DFT results

Task: estimate the DFT-PBEsol result for Rb2NaLuF6 (space group I4/m).
Answer: V/N 16.9 Å3/atom

Task: estimate the DFT-r2SCAN result for HfV2N (space group P4/nmm) (on the lattice of HfTa2N) (remark: doubtful; without LO-TO splitting).
Answer: highest phonon wavenumber at q = 0 (without LO–TO splitting) 440 cm^-1

Q: What does PET-MAD-S 1.6 (machine-learned potential) give for HfTiAl2 (space group P4/mmm) (+1.5% shear strain between [001] and [110])?
A: The elastic strain energy is 1.327 meV/atom and the shearing stress is 1.555 GPa.

Q: What does DFT-r2SCAN give for Cd2Zn2S3Se (space group Pm) (remark: without LO-TO splitting)?
A: The highest phonon wavenumber at q = 0 (without LO–TO splitting) is 311 cm^-1.

Q: What does DFT-PBEsol give for CaLaSe2 (space group P4/mmm) (remark: without LO-TO splitting)?
A: The highest phonon wavenumber at q = 0 (without LO–TO splitting) is 195 cm^-1.

Task: estimate the DFT-HSE06 result for TaInO2 (space group R-3m).
Answer: V/N 14.7 Å3/atom

Task: estimate the SevenNet-0 (machine-learned potential) result for Be2SeTe (space group I-42d).
Answer: V/N 20.1 Å3/atom

Q: What does PET-MAD-S 1.6 (machine-learned potential) give for Sc4AsP2Bi (space group P2/m)?
A: The formation enthalpy is -1.42 eV atom⁻¹.

Q: What does DFT-HSE06 give for MgSiPAs (space group I212121)?
A: The calculated band gap is 1.89 eV.

Task: estimate the PET-MAD-S 1.6 (machine-learned potential) result for MgTaN2 (space group I41/amd).
Answer: formation enthalpy -1.33 eV atom⁻¹

Q: What does DFT-r2SCAN give for BaSr3Mg2As4 (space group Cm) (on the lattice of BaSr3Mg2P4)?
A: The average nearest-neighbour interatomic distance is 2.814 Å and the mean distance between the As site and its first-shell neighbors is 2.913 Å.

Task: estimate the PET-OMat-S (machine-learned potential) result for VGe (space group P213).
Answer: V/N 14.6 Å3/atom

In the lab, unstrained ZnTe (F-43m) shows a = 6.1 Å (bulk). In the lab, unstrained ZnTe (cubic, F-43m) shows a density of 5.636 g/cm³ (single crystal, 298 K).
Q: What does DFT-r2SCAN give for zinc-blende ZnTe (+1% uniaxial strain along [111])?
A: The a is 6.125 Å, the crystallographic density Dx is 5.578 g/cm3, the average nearest-neighbour interatomic distance is 2.650 Å, the smallest first-neighbour distance of tellurium is 2.650 Å, the maximum distance from Te to its first-shell neighbors is 2.660 Å and the strain averaged over the two transverse directions is -0.218 %.

Task: estimate the DFT (LDA) result for YInSi2O7 (space group C2).
Answer: conduction-band effective mass 0.47 m0

Task: estimate the PBEsol+D4 result for CsIBr2 (space group R-3m).
Answer: wavenumber of the lowest-lying optical phonon at the Brillouin zone centre (negative if imaginary) 44.50 cm^-1, ε∞ (isotropic average) 4.166, direction-averaged n(0) 2.041 and optical birefringence (extraordinary minus ordinary) 0.639

Task: estimate the DFT-HSE06 result for CuAgZnGeS4 (space group I-4).
Answer: crystallographic density Dx 4.476 g/cm3, average nearest-neighbour interatomic distance 2.305 Å, a 5.373 Å, unit-cell parameter c 11.25 Å, average distance between Cu and its 4 nearest neighbours 2.329 Å and average distance between Ag and its 4 nearest neighbours 2.518 Å

Task: estimate the DFT-PBEsol result for ZrRhCuSn (space group F-43m).
Answer: V/N 16.4 Å3/atom

Q: What does DFT-PBEsol give for NiAl2 (space group Immm)?
A: The electronic DOS in a window of about ±0.2 eV centered on the Fermi energy is 0.273 states/eV per atom and the mean magnitude of the group velocity on the Fermi surface is 7.536 10⁵ m/s.

Q: What does DFT-PBEsol give for Pb7Si (space group R3m)?
A: The electronic DOS in a window of about ±0.2 eV centered on the Fermi energy is 0.272 states/eV per atom, the G_VRH is 10.25 GPa, the polycrystalline Young's modulus (Hill) is 27.84 GPa, the elastic modulus C11 is 47.35 GPa, the elastic modulus C12 is 26.50 GPa and the elastic modulus C13 is 23.34 GPa.

Q: What does DFT-r2SCAN give for MgAl4As4Se (space group R3m)?
A: The orientationally averaged effective hole mass (harmonic average) is 0.362 m0.

Q: What does WC give for VInF3 (space group Pm-3m)?
A: The total magnetic moment per atom is 0.00 μB per atom.

Q: What does DFT (LDA) give for GeSi3 (space group R3m) (-1.6% biaxial strain in the (0001) plane)?
A: The calculated band gap is 0.29 eV.

Q: What does DFT-PBEsol give for SiGeO4 (space group I-4) (1 + 1 superlattice)?
A: The V/N is 15.5 Å3/atom.

Task: estimate the HSE06+D3(BJ) result for Al2TeS (space group C2/m).
Answer: calculated band gap 1.53 eV

Q: What does vdW-DF2 give for KYSeS (space group C2/m)?
A: The formation enthalpy is -2.09 eV atom⁻¹.

Q: What does DFT (LDA) give for Ge2Sn2S3Te (space group Amm2)?
A: The conduction-band effective mass is 0.34 m0.

In the lab, Cs2MgCl4 (Pnma) shows a volume of 34.72 Å³/atom (diffraction).
Task: estimate the BEEF-vdW result for Cs2MgCl4 (space group I4/mmm).
Answer: V/N 33.2 Å3/atom

Q: What does DFT-PBEsol give for InFeNAs (space group R3m)?
A: The V/N is 15.9 Å3/atom.

Q: What does DFT-HSE06 give for TaRh2Al (space group P4/mmm) (on the lattice of WRh2Al)?
A: The electronic DOS in a window of about ±0.2 eV centered on the Fermi energy is 0.356 states/eV per atom and the mean magnitude of the group velocity on the Fermi surface is 8.033 10⁵ m/s.

Task: estimate the rev-vdW-DF2 result for Ag2CuAl3 (space group Cmmm) (remark: doubtful: the pseudopotential, basis or grid may have caused an error).
Answer: wavenumber of the lowest-lying optical phonon at the Brillouin zone centre (negative if imaginary) -126.1 cm^-1

Q: What does DFT-PBEsol give for In3Ga2As5 (space group Imm2)?
A: The wavenumber of the lowest-lying optical phonon at the Brillouin zone centre (negative if imaginary) is 46.04 cm^-1, the Tr(κL)/3 at 300 K is 13.45 W/m·K and the isotropic average of the lattice thermal conductivity tensor at 300 K in the absence of isotopic disorder is 13.49 W/m·K.

Q: What does rev-vdW-DF2 give for MgPt2Zn3 (space group P6/mmm)?
A: The V/N is 16.3 Å3/atom.